Q: What does DFT (r2SCAN) give for Y3Ga5O12 (Ia-3d)?
A: The P-wave velocity is 7.15 km s⁻¹, the transverse speed of sound is 3.94 km s⁻¹ and the Debye temperature θ$_{D}$ is 578 K.
Measurements on it find a Debye temperature of 584.5 K (garnet).

Task: estimate the PBE0 result for 3R-copper indium oxide.
Answer: unit-cell edge length a 3.309 Å and unit-cell edge length c 17.334 Å
Experimentally, CuInO2 (R-3m) has a = 3.29, c = 17.39 Å (3-layer polytype, powder).

Task: estimate the RPA result for YCu2 (Imma) (on the r2SCAN structure).
Answer: cohesion energy 3.82 eV atom⁻¹

Q: What does PBE0 give for tetragonal strontium molybdate?
A: The ω$_{max}$(Γ) with LO-TO splitting is 943 cm^-1.

Q: What does optB88-vdW give for BaCuSeF (P4/nmm)?
A: The ΔH$_{f}$ is -2.17 eV atom⁻¹.

Q: What does r²SCAN+D3 give for AgVO2(IO3)2 (Pccn)?
A: The volume per atom is 13.6 Å³/atom.

Q: What does HSEsol give for Ag$_{6}$Mo$_{10}$O$_{33}$ (P-1) (remark: it relaxed far from the starting structure)?
A: The static ε$_{r}$ is 13.3.
In experiments on it, the static permittivity is 14 (ceramic, microwave frequency, sintered at 500 °C).

Task: estimate the OFR2 result for Rh2VSn (I4/mmm).
Answer: volume per atom 14.9 Å³/atom
In the lab, it shows a volume of 15.04 Å³/atom (diffraction).